{"formula": "Cs4HBr2F", "sg": "P2/m", "xc": "DFT-HSE06", "computed band gap [eV]": 4.30}
{"formula": "U2ScLi3S6", "sg": "C2/m", "xc": "DFT-HSE06", "computed band gap [eV]": 0.34}
{"formula": "C24H34Cl2N4NiO4P2S4", "sg": "P-1", "xc": "DFT-HSE06", "computed band gap [eV]": 3.85}
{"formula": "Ga6Ba4O12S", "sg": "I-43m", "xc": "DFT-HSE06", "computed band gap [eV]": 3.51}
{"formula": "C18H28N2O9", "sg": "C2", "xc": "DFT-HSE06", "computed band gap [eV]": 5.36}
{"formula": "TaHoCa2O6", "sg": "P2_1/c", "xc": "GW (G₀W₀@r2SCAN)", "remark": "4f levels left out", "computed band gap [eV]": 6.40}
{"formula": "MgP2", "sg": "P2_1/c", "xc": "DFT-HSE06", "computed band gap [eV]": 1.47}
{"formula": "ZrSiP2", "sg": "Pm", "xc": "DFT-HSE06", "computed band gap [eV]": 0.00}
{"formula": "NiTeF6", "sg": "R-3", "xc": "DFT-HSE06", "computed band gap [eV]": 4.82}
{"formula": "InAgPtBa", "sg": "R3m", "xc": "DFT-r2SCAN", "computed band gap [eV]": 0.00}
{"formula": "ZrKSe2F", "sg": "P2_1/m", "xc": "DFT-HSE06", "computed band gap [eV]": 1.94}
{"formula": "MgNiFe4O8", "sg": "C2/m", "measured": "MgNiFe4O8 (alloy, Fd-3m): band gap 1.85 eV (nanostructure, diffuse reflectance)", "xc": "GW (G₀W₀@r2SCAN)", "computed band gap [eV]": 1.97}
{"formula": "FeOsTe4", "sg": "P2/m", "xc": "DFT-HSE06", "computed band gap [eV]": 0.95}
{"formula": "Y6AgSe5", "sg": "C2/m", "xc": "DFT-r2SCAN", "computed band gap [eV]": 0.00}
{"formula": "NpPtK2O6", "sg": "I4/mmm", "xc": "DFT-HSE06", "computed band gap [eV]": 0.25}
{"formula": "AuCo4La8", "sg": "C2/m", "xc": "DFT-r2SCAN", "computed band gap [eV]": 0.00}
{"formula": "Al3Mn4Ti2C3", "sg": "C2/c", "xc": "DFT-r2SCAN", "computed band gap [eV]": 0.00}
{"formula": "Bi4CoFe3O24As4", "sg": "P-1", "xc": "DFT-HSE06", "computed band gap [eV]": 0.00}
{"formula": "Ir2SrSi2", "sg": "Fddd", "xc": "DFT-HSE06", "computed band gap [eV]": 0.00}
{"formula": "ScLa2LiS5", "sg": "Cmc2_1", "xc": "DFT-HSE06", "computed band gap [eV]": 1.61}
{"formula": "Rh2RuNi", "sg": "P4/mmm", "xc": "DFT-HSE06", "computed band gap [eV]": 0.00}
{"formula": "Li4PaO5", "sg": "I4/m", "xc": "DFT-HSE06", "computed band gap [eV]": 0.00}
{"formula": "Ti3Ta2Ge3", "sg": "P63/mcm", "xc": "DFT-r2SCAN", "computed band gap [eV]": 0.00}
{"formula": "BiNa2Cs4P", "sg": "P-6m2", "xc": "DFT-HSE06", "computed band gap [eV]": 0.72}